{"compound": "hexagonal Y₂GaP₃", "space_group": "P-6m2", "method": "WC", "remark": "doubtful: it includes the strain energy of another functional's geometry", "energy of formation [eV per atom]": -0.92}
{"compound": "orthorhombic CoSBr", "space_group": "Pmmn", "method": "rev-vdW-DF2", "volume [Å³ per atom]": 19.5}
{"compound": "tetragonal Fe₄Co₃Pd", "space_group": "P4/mmm", "method": "PBEsol", "net moment [μB per atom]": 2.06}
{"compound": "alpha-GeTe", "space_group": "R3m", "system": "+1% uniaxial strain along [11-20]", "lab value": "unstrained GeTe (Fm-3m): volume 27.27 Å³/atom (diffraction)", "method": "PET-MAD-S 1.6 (machine-learned potential)", "volume [Å³ per atom]": 27.9}
{"compound": "hexagonal Y₃CdAlS₇", "space_group": "P6₃", "system": "+1.5% biaxial strain in the (0001) plane", "method": "PBEsol", "volume [Å³ per atom]": 20.7}
{"compound": "monoclinic HfW₃Mo₂N₆", "space_group": "C2/m", "method": "PBE", "lattice constant a [Å]": 14.94, "lattice constant b [Å]": 2.900, "lattice constant c [Å]": 5.788, "density [g/cm³]": 13.32, "mean distance to the nearest neighbour [Å]": 2.186, "β of the conventional cell [°]": 90.12}
{"compound": "orthorhombic Ge₂CO₆", "space_group": "C222", "method": "LDA", "mean electron mass [electron masses]": 0.50}
{"compound": "L12 ScIn₃", "system": "-1% biaxial strain in the (111) plane", "method": "PBEsol", "energy relative to the unstrained cell [meV/atom]": 1.813, "mean in-plane stress, positive in tension [GPa]": -1.240}
{"compound": "rhombohedral GaAlAsSb", "space_group": "R3m", "system": "+1% uniaxial strain along [0001]", "method": "HSE06@PBE", "calculated band gap [eV]": 1.00}
{"compound": "hexagonal CrNbN₂", "space_group": "P-6m2", "method": "optB88-vdW", "density of states within about 0.2 eV of the Fermi level [states/eV per atom]": 0.662, "mean Fermi velocity [10⁵ m/s]": 2.134, "spin polarisation near the Fermi level [%]": 61.06, "largest spin moment on one atom [μB]": 0.715}
{"compound": "rutile NiF2", "space_group": "P42/mnm", "lab value": "volume 11.11 Å³/atom (diffraction)", "method": "PBE", "volume [Å³ per atom]": 11.5}
{"compound": "rhombohedral V₂CSi", "space_group": "R-3m", "method": "PET-OMAD-S (machine-learned potential)", "remark": "without LO-TO splitting", "top optical phonon [cm⁻¹]": 720}
{"compound": "hexagonal diamond Si", "space_group": "P6₃/mmc", "system": "+1% biaxial strain in the (10-10) plane", "lab value": "unstrained Si (Fd-3m): hole mass 0.537 m_e", "method": "SCC-DFTB (tight binding)", "hole mass (harmonic mean over directions) [m_e]": 0.194, "energy relative to the unstrained cell [meV/atom]": 2.678, "mean in-plane stress, positive in tension [GPa]": 2.083}
{"compound": "orthorhombic GeSiCSn", "space_group": "Pmm2", "method": "PBE", "volume [Å³ per atom]": 18.7}
{"compound": "TaWS₃Se", "system": "atomically thin sheet, -1% uniaxial strain in its plane, at right angles to a shortest lattice vector", "method": "RPBE", "density of states within about 0.2 eV of the Fermi level [states/eV per atom]": 0.492}
{"compound": "trigonal Sr₂In₂AlPb", "space_group": "P3m1", "system": "+1.2% uniaxial strain along [1-100]", "method": "PET-MAD-S 1.6 (machine-learned potential)", "remark": "doubtful: it relaxed to a cell whose proportions differ from the given one's by over 8%", "energy relative to the unstrained cell [meV/atom]": 0.664, "uniaxial stress, positive in tension [GPa]": 0.514}
{"compound": "orthorhombic YBO₃", "space_group": "Pnma", "system": "at 3 GPa", "method": "PBEsol", "lattice constant a [Å]": 5.427, "lattice constant b [Å]": 4.929, "lattice constant c [Å]": 7.694, "density [g/cm³]": 4.767, "mean distance to the nearest neighbour [Å]": 1.542, "mean distance from the Y site to its 9 nearest neighbours [Å]": 2.432}
{"compound": "Al2PbSnO6", "space_group": "Pmm2", "method": "PBE", "energy of formation [eV per atom]": -1.50}
{"compound": "orthorhombic GeSnO₄", "space_group": "Cmmm", "method": "PBE", "remark": "doubtful", "static permittivity": 14.6}
{"compound": "tetragonal MoWO₅", "space_group": "I4mm", "system": "at 9 GPa", "method": "rev-vdW-DF2+U", "density of states within about 0.2 eV of the Fermi level [states/eV per atom]": 0.420}
{"compound": "trigonal PtIr", "space_group": "P-3m1", "method": "LDA (VWN)", "density of states within about 0.2 eV of the Fermi level [states/eV per atom]": 1.287, "mean Fermi velocity [10⁵ m/s]": 4.067}
{"compound": "rhombohedral InAlN₂", "space_group": "R3m", "lab value": "Al0.5In0.5N (alloy, wurtzite, P63mc): optical gap 2.56 eV (film, sputtered on sapphire, degenerate n-type 10^20-10^21 cm-3, Burstein-Moss shifted)", "method": "GW (G0W0 from PBEsol)", "calculated band gap [eV]": 1.79}
{"compound": "orthorhombic WMo", "space_group": "Pmm2", "system": "-2.4% uniaxial strain along [010]", "method": "EAM (force field)", "volume [Å³ per atom]": 15.7}
{"compound": "LaYAl2O6", "space_group": "Imm2", "method": "PBE", "lowest optical phonon at the zone centre (negative if imaginary) [cm⁻¹]": 17.91}
{"compound": "HfZr2CN2", "space_group": "C2", "method": "PBE", "lattice constant a [Å]": 5.647, "lattice constant b [Å]": 9.798, "lattice constant c [Å]": 5.650, "density [g/cm³]": 9.026, "mean distance to the nearest neighbour [Å]": 2.283, "β of the conventional cell [°]": 109.3}
{"compound": "HfTe₃", "system": "atomically thin sheet", "method": "WC", "remark": "doubtful: the k-mesh, or the interpolation on it, may be too coarse", "lowest optical phonon at the zone centre (negative if imaginary) [cm⁻¹]": -82.12}
{"compound": "orthorhombic InGaPAs", "space_group": "Pmm2", "system": "-1.2% uniaxial strain along [010]", "method": "PBE", "lowest optical phonon at the zone centre (negative if imaginary) [cm⁻¹]": 65.55}
{"compound": "AuBiTe2", "space_group": "P3m1", "method": "PBE+D3(BJ)", "remark": "doubtful", "lattice constant a [Å]": 4.459}
{"compound": "hexagonal B₂NP", "space_group": "P-6m2", "method": "GFN1-xTB (tight binding)", "remark": "doubtful: it relaxed to a cell whose proportions differ from the given one's by over 8%; without LO-TO splitting", "top optical phonon [cm⁻¹]": 1357}
{"compound": "fluorite ZrO₂", "lab value": "band gap 5.8 eV (cubic fluorite, indirect)", "method": "GW (G0W0 from PBEsol)", "calculated band gap [eV]": 4.88}
{"compound": "alpha-quartz SiO2", "space_group": "P3121", "system": "-2% biaxial strain in the (0001) plane", "lab value": "unstrained SiO2 (quartz, P3121): a = 4.91, c = 5.394 Å; unstrained SiO2 (β-quartz (low-temperature, trigonal), P3121): density 2.65 g/cm³ (298 K)", "method": "PBE", "lattice constant a [Å]": 4.929, "lattice constant c [Å]": 5.539, "density [g/cm³]": 2.568, "mean distance to the nearest neighbour [Å]": 1.624, "shortest distance from O to its first shell of neighbours [Å]": 1.624, "longest distance from O to its first shell of neighbours [Å]": 1.629}
{"compound": "rhombohedral C₃Si₃N₈", "space_group": "R3", "method": "PET-OMat-S+D3(BJ) (machine-learned potential)", "energy of formation [eV per atom]": -0.28}